Cu2Br3 (R-3c) by PET-OMat-S (machine-learned potential) => cell volume per atom 22 A^3/atom
beta-Si₃N₄, relaxed from P63/m by DFT (PBE) => cell volume per atom 11 A^3/atom [experiment: volume = 10.40 Å³/atom (295 K, diffraction)]
Al2 Ga3 In1 P6 (No. 156) by MACE-MPA-0 (machine-learned potential) => cell volume per atom 22 A^3/atom
Al5 Ni1 Rh4 (No. 83) by DFT (PBEsol) => cell volume per atom 13 A^3/atom